rock-salt GaTe [Fm-3m], +2.25% shear strain between [001] and [110] by PET-MAD-S 1.6 (machine-learned potential) (remark: without LO-TO splitting) => ω_max(Γ) 71 1/cm; vs measured: unstrained GaTe (monoclinic, C2/m): highest zone-centre phonon = 283.8 cm⁻¹ (angle-resolved polarized Raman)
KICl2 [C2/c] by r²SCAN => average distance from K to its 6 nearest neighbors 3.183 angstrom
MgAu3In2 [P-3m1] by r²SCAN => volumetric mass density 11.83 g cm⁻³, average nearest-neighbor distance ⟨dNN⟩ 2.830 angstrom, unit-cell parameter a 4.614 angstrom, c lattice constant 6.430 angstrom, mean distance between the gold site and the 8 closest atoms 2.929 angstrom
Ni3AgN [Pm-3m], +3% biaxial strain in the (001) plane, other dimensions held by HSE => total magnetic moment per atom 0.3 μB per atom
Cs2Li2MgZnS4 [C222] by PBEsol+D3(BJ) => incompressibility 37 GPa
CaMn2Sb2 [P21/m], on the lattice of CaMn2Bi2 by MS0 => average DOS within approximately ±0.2 eV of the Fermi level 0.487 states/eV per atom, near-EF spin polarization -10.22 %, highest spin magnetic moment among all atomic sites 3.856 μB; vs measured: CaMn2Sb2 (P-3m1): ordered moment = 3.38 μB (for Mn, by neutron diffraction, on a powder, where another study found 2.8 μB)
In3Ga2AsP4 [R3m] by WC => calculated energy gap 0.2 eV
Hf2SnGeO8 [Cmmm] by LDA => harmonic mean of the directional hole effective masses 1.712 m₀
LaNi2In2B [P4/mmm] by LDA => average DOS within approximately ±0.2 eV of the Fermi level 0.674 states/eV per atom
BaV2PdO8 [P-3], (11-20) biaxial strain, ε = +1% by r²SCAN => softest optical mode frequency at q = 0 (negative if unstable) 72.72 1/cm, one-third of the trace of the high-frequency dielectric tensor 5.199, long-wavelength refractive index n∞ averaged over polarisation directions 2.280
Mg3Ni2Pd4Sb3 [Imm2] by r²SCAN => volume 16 Å^3/atom
SrCa2S3 [P-3m1] by optB88-vdW => formation enthalpy -2.6 eV per atom
V5Cu [Cmmm] by HISS (remark: without LO-TO splitting) => ω_max(Γ) 332 1/cm
Ga2In2AsSb3 [R3m] by LAK (remark: doubtful: it includes the strain energy of another functional's geometry) => formation enthalpy -0.3 eV per atom
Cs3RbAu2P2 [Pm] by r2SCAN+SOC => harmonic mean of the directional hole effective masses 0.994 m₀
Sr2Ca4TeSe5 [C2], +1.12% shear strain between [100] and [010] by evGW0@r2SCAN => calculated minimum direct energy gap 4.331 eV
Li3HF2 [P-3m1] by r²SCAN => volumetric mass density 2.068 g cm⁻³, average nearest-neighbor distance ⟨dNN⟩ 1.998 angstrom, unit-cell parameter a 2.824 angstrom, c lattice constant 6.956 angstrom, mean distance between the lithium site and the 6 closest atoms 2.000 angstrom
Be2Ta [P6/mmm] by LDA => volume 11 Å^3/atom
Zr8LiPdAg2 [I4/mmm] by WC => average DOS within approximately ±0.4 eV of the Fermi level 0.771 states/eV per atom
AlB2-type MgB2 [P6/mmm] by r2SCAN-L => volume 9 Å^3/atom; vs measured: volume = 9.68 Å³/atom (diffraction)
ZrS3 [P2_1/m] by r2SCAN+rVV10 => volume 21 Å^3/atom
Sr2MgAu [R3m] by HSE => softest optical mode frequency at q = 0 (negative if unstable) 61.46 1/cm
In4N3P [P3m1] by GGA-PBEsol => formation enthalpy 0.1 eV per atom
InBi2AsTa4O16 [P1] by N12 => average electron effective mass 2.68 m₀
LiLa2AuO2Se2 [P-4m2] by MGGAC => harmonic mean of the directional hole effective masses 0.656 m₀
Zr3Pt2PdZn3 [P-62m] by r²SCAN => unit-cell parameter a 7.179 angstrom, c lattice constant 3.495 angstrom, volumetric mass density 10.29 g cm⁻³, average nearest-neighbor distance ⟨dNN⟩ 2.674 angstrom
FePd2Cu [P4/mmm], +0.75% [001] uniaxial strain by r²SCAN => total magnetic moment per atom 0.9 μB per atom
Al2B3As3Sb2 [Imm2], at p = 8 GPa by MS1 => calculated energy gap 0.0 eV
VWCu2 [Cmmm] by r²SCAN => volume 13 Å^3/atom
Cs2HgSnTe4 [I-42m] by GGA-PBEsol => Debye temperature (elastic) 109.3 K
NaGaH4 [Cmcm] by GGA-PBEsol => static dielectric constant ε0 7
MgIn2 [Cmmm] by rev-vdW-DF2 (remark: doubtful: it includes the strain energy of another functional's geometry) => formation enthalpy 0.0 eV per atom